[B3LYP] Cu4O3 (I41/amd): theoretical electronic band gap = 2.5 eV; vs lab value: Cu4O3 (I41/amd): band gap 1.34 eV (film, UV-visible transmission)
[r2SCAN] Cs2Cd3Te4 (Ibam): enthalpy of formation = -0.9 eV atom⁻¹
[PBE+D3] rutile nickel(II) fluoride (P42/mnm, no. 136) (remark: D3 may have made this false): enthalpy of formation = -1.7 eV atom⁻¹; vs lab value: formation enthalpy -652 kJ/mol (rutile)
[r2SCANh] LiBa4Ga5Se12 (P-421c): enthalpy of formation = -1.5 eV atom⁻¹
[r2SCAN] CaPtO3 (Cmcm): B0 = 170 GPa
[PBEsol] tetragonal BaCuSeF (P4/nmm, no. 129): a-axis lattice constant = 4.166 Å, lattice constant c = 9.047 Å; vs lab value: a = 4.239, c = 9.122 Å
[CAM-B3LYP] gamma-silicon nitride, single point on the r2SCAN geometry: theoretical minimum direct energy gap = 8.08 eV; vs lab value: band gap 4.85 eV (powder, soft X-ray emission and absorption)
[PBE+U] kieserite-type FeSO4·H2O (remark: in its own antiferromagnetic order): net magnetic moment μ = 0.0 μB/atom